## Mn$_{5}$N$_{3}$ [I4/mmm]
r2SCAN results
density: 6.07 g/cc
energy above the lowest-energy combination of other phases: 7 meV/atom
atomization energy per atom: 4.36 eV/atom
density of states at the Fermi level: 0.33 per eV per atom

## BaIrF$_{6}$ (barium hexafluoroiridate(IV)) [R$\bar{3}$]
r2SCAN results
volume: 14.3 Å3/atom
expt.: volume = 14.38 Å³/atom (293 K, diffraction)

## Ba3InAsP2 [Cmce]
HSE06 results
calculated minimum direct energy gap: 1.25 eV

## Th$_{2}$Sr$_{2}$As$_{3}$P [R$\bar{3}$m]
r2SCAN+rVV10 results
magnetic moment: 0.00 μ_B/atom

## chalcopyrite AgTlS$_{2}$
r2SCAN results
ΔH$_{f}$: -0.23 eV/atom

## SrCsAsSe$_{4}$ [P2$_{1}$2$_{1}$2$_{1}$]
r2SCAN+rVV10 results
elastic shear modulus: 9 GPa
Young's modulus (Y): 23 GPa

## Bi$_{2}$SnMg$_{4}$Ca [R$\bar{3}$m]
HSE06 results
calculated bandgap energy: 0.83 eV

## Sr2RuC18H18Cl6 [P-3]
r2SCAN+rVV10 results
ΔH$_{f}$: -0.48 eV/atom